Crystal	Space group	Functional	Remark	Result	experimental value
monoclinic SnLiCsAs₂	C2/m	r2SCAN+rVV10	-	mean electron effective mass 0.18 m_e	-
tetragonal CoFe₃	P4/mmm	DFT (r2SCAN)	-	reflectance (450 nm) 53 %; reflectance (550 nm) 52 %; reflectance (633 nm) 53 %; reflectance (650 nm) 54 %	-
hexagonal ZrScCS	P-6m2	DFT (r2SCAN)	-	volume 15 Å³/atom	-
monoclinic InPt₄B	C2/c	DFT (r2SCAN)	-	mean Bader charge (Pt) -0.37 e; mean Bader charge (In) 1.00 e; mean Bader charge (B) 0.47 e	-
YF3	P-3c1	hybrid DFT (HSE06)	-	calculated least direct gap 10.02 eV; calculated band gap with spin-orbit coupling 10.01 eV	-
hexagonal GaVTaC	P6₃mc	DFT (r2SCAN)	-	log moment slope with log volume 6.86; hydrostatic bulk modulus 195 GPa	-
orthorhombic Zn₄Au₄Ca₃	Immm	DFT (r2SCAN)	-	interband ε2 (0.5 eV) 92; interband ε2 (0.75 eV) 61; interband ε2 (1 eV) 54; interband ε2 (1.25 eV) 39; interband ε2 (1.5 eV) 26; interband ε2 (2 eV) 13	-
orthorhombic FeRb₂Se₂	Ibam	r2SCAN+rVV10	-	energy above hull 17 meV/atom; cohesive energy 3.43 eV/atom; density 4.11 g/cm³	-
orthorhombic GaMnBa₂Te₅	Cmc2₁	r2SCAN+rVV10	-	electrons per atom (filled shells, Ga 4p) 1.9; electrons per atom (filled shells, Te 5s) 1.8; band centre from the Fermi level (filled shells, Te 5s) -10.49 eV; electrons per atom (filled shells, Te 5p) 4.8; band centre from the Fermi level (filled shells, Te 5p) -1.93 eV	-
NbRh2Zn	Pmmn	DFT (r2SCAN)	-	density 10.4 g/cm³	-
triclinic LiFeAsO₅H	P-1	hybrid DFT (HSE06)	-	calculated least direct gap 4.08 eV	-
BaNi2In3	Cmcm	DFT (r2SCAN)	-	states at the Fermi level 0.61 per eV per atom	-
NaTl2SbS4	Pmn21	r2SCAN+rVV10	-	mean Bader basin volume (Na) 10.5 Å³; mean Bader basin volume (Tl) 32.4 Å³; mean Bader basin volume (Sb) 19.2 Å³; mean Bader basin volume (S) 35.3 Å³	-
monoclinic IrBrCl₂	Cm	r2SCAN+rVV10 shifted to the HSE06 gap	-	onset of direct absorption at 1 per μm 3.25 eV; calculated onset above band gap 0.19 eV; onset of direct absorption at 10 per μm 3.44 eV; direct absorption at 589 nm 0.00 per μm; efficiency of an ideal solar cell 0.5 μm thick by direct absorption 2.4 %	-
tetragonal CaBaAsF	P4/nmm	r2SCAN+rVV10 shifted to the HSE06 gap	-	calculated onset above band gap 0.25 eV; onset of direct absorption at 10 per μm 2.76 eV; direct absorption at 589 nm 0.00 per μm; efficiency of an ideal solar cell 0.5 μm thick by direct absorption 12.1 %	-
orthorhombic Zn₄YbCa	Imm2	DFT (r2SCAN)	-	permittivity at 633 nm (ε1) -11; permittivity at 633 nm (ε2) 19	-
rhombohedral Cu₃PO₄F₃	R3	DFT (r2SCAN)	-	shear modulus 15.6 GPa; Young's modulus 41.7 GPa; Poisson ratio 0.34; density 3.60 g/cm³; hydrostatic bulk modulus 42.0 GPa; universal anisotropy index 3.1	-
monoclinic In₅Au₄Ca	C2/m	DFT (r2SCAN)	-	volume 23 Å³/atom	-
monoclinic C₆H₈FeN₁₀O₂S₂	C2/c	r2SCAN+rVV10	-	field gradient Vzz (Fe) -8.77 ×10²¹ V/m²; field gradient's asymmetry (Fe) 0.96; field gradient Vzz (O) -15.5 ×10²¹ V/m²; field gradient's asymmetry (O) 0.61; quadrupole coupling size (O) 9.62 MHz; highest NQR line (O) 2.71 MHz	-
monoclinic Ce₂Br₅Cl	Pm	r2SCAN+U	-	nearest neighbours (Ce–Cl) 2.93 Å; nearest neighbours (Ce–Br) 3.05 Å	-
triclinic Gd₂SiO₇C	P-1	DFT (r2SCAN)	-	elastic constant (C11) 237 GPa; elastic constant (C12) 62.0 GPa; elastic constant (C13) 75.5 GPa; elastic constant (C22) 233 GPa; elastic constant (C23) 82.8 GPa; elastic constant (C33) 228 GPa	-
Tl3TiF6	Immm	r2SCAN+U	-	nearest neighbours (Ti–F) 1.97 Å; nearest neighbours (Tl–F) 2.66 Å	-
monoclinic ZnCuNi₃La	P2/m	DFT (r2SCAN)	-	elastic constant (C44) 57.8 GPa; elastic constant (C55) 43.1 GPa; elastic constant (C66) 59.3 GPa; elastic constant (C15) 3.9 GPa; elastic constant (C25) -3.9 GPa; elastic constant (C35) -13.9 GPa	-
Li3Ce3PaSe8	R-3m	r2SCAN+rVV10	-	mean electron effective mass 1.60 m_e	-
alpha-CuNa₂P₂O₇	-	r2SCAN+U	-	volume 13 Å³/atom	volume = 12.65 Å³/atom (diffraction)
orthorhombic ZnScLa₂	Imm2	DFT (r2SCAN)	-	formation energy -0.1 eV/atom	-
monoclinic YTmRb₂S₄	P2/m	r2SCAN+rVV10	-	mean electron effective mass 0.56 m_e	-
tetragonal Au₅Zr₄Mg	P4/mmm	DFT (r2SCAN)	-	volume 19 Å³/atom	-
cubic ZnMn₄Hf	F-43m	DFT (r2SCAN)	-	log moment slope with log volume 1.80; hydrostatic bulk modulus 60.2 GPa	-
tetragonal Ni₂HfSi₃	I4/mmm	DFT (r2SCAN)	-	plasma frequency 3.80 eV; rms Fermi velocity 5.12 ×10⁵ m/s; resistivity times mean free path 18.7 ×10⁻¹⁶ Ω m²; lowest plasma frequency 2.40 eV; highest plasma frequency 4.34 eV; resistivity times mean free path along best axis 14.3 ×10⁻¹⁶ Ω m²	-
orthorhombic ZnBiCsTe₃	Cmcm	r2SCAN+rVV10	-	quadrupole coupling size (Bi) 159 MHz; highest NQR line (Bi) 26.6 MHz; field gradient Vzz (Zn) -3.08 ×10²¹ V/m²; field gradient's asymmetry (Zn) 0.48; quadrupole coupling size (Zn) 9.09 MHz; highest NQR line (Zn) 2.62 MHz	-
tetragonal Pt₁₂NbMg₃	P4/mmm	DFT (r2SCAN)	metallic, and in good metals electrons carry most of the heat	bulk over shear modulus 2.31; longitudinal sound speed 4.51 km/s; transverse sound speed 2.36 km/s; mean sound speed 2.64 km/s; Debye temperature 317 K; minimum lattice thermal conductivity 0.83 W/(m K)	-